Calculated properties

Calculations on ε-InSe with PBE+D3(BJ) (remark: without LO-TO splitting) yield an ω_max(Γ) of 225 1/cm. Measurements on it find a highest zone-centre phonon of 226 cm⁻¹ (Raman scattering).
Calculations on Na3P [Fm-3m, No. 225] with r2SCAN (remark: without LO-TO splitting) yield an ω_max(Γ) of 208 1/cm.
With PBE, we obtain for 2H-AsGa (remark: without LO-TO splitting) an ω_max(Γ) of 254 1/cm. As measured, AsGa (P63mc) has a highest zone-centre phonon of 267 cm⁻¹ (nanostructure, Raman scattering at room temperature).
Calculations on S [P3121, No. 152] with PBEsol (remark: without LO-TO splitting) yield an ω_max(Γ) of 473 1/cm. Measurements on S (orthorhombic (rhombic), Fddd) find a highest zone-centre phonon of 477 cm⁻¹ (100 K, Raman-active Ag internal mode, Raman scattering).
With PBEsol, we obtain for BaS [P63/mmc] (+0.8% uniaxial strain along [1-100]) (remark: without LO-TO splitting) an ω_max(Γ) of 230 1/cm. In the lab, unstrained BaS (Fm-3m) shows a highest zone-centre phonon of 150 cm⁻¹ (infrared reflection TO mode).
With r2SCAN, we obtain for InGa3Sb4 [R3m] (remark: without LO-TO splitting) an ω_max(Γ) of 219 1/cm.
With Stillinger-Weber (force field), we obtain for CdHgS2 [P-4m2] (+6.75% shear strain between [110] and [001]) (remark: without LO-TO splitting) an ω_max(Γ) of 367 1/cm.
With PBE, we obtain for B20 CoSi (remark: without LO-TO splitting) an ω_max(Γ) of 425 1/cm. As measured, it has a highest zone-centre phonon of 420 cm⁻¹ (single crystal, infrared reflectivity).
With PBEsol, we obtain for δ-HfN (under biaxial strain of +2.4% in the (001) plane) (remark: without LO-TO splitting) an ω_max(Γ) of 531 1/cm.
With PBE, we obtain for BiIn [P4/nmm, No. 129] (remark: without LO-TO splitting) an ω_max(Γ) of 115 1/cm.
With PBE+D3(BJ), we obtain for w-InN (under 1.5 GPa) (remark: without LO-TO splitting) an ω_max(Γ) of 564 1/cm. In the lab, InN (F-43m) shows a highest zone-centre phonon of 457 cm⁻¹ (film, Raman scattering).
Calculations on HfTe2 [P-3m1] with PBE+D3(BJ) (remark: without LO-TO splitting) yield an ω_max(Γ) of 185 1/cm.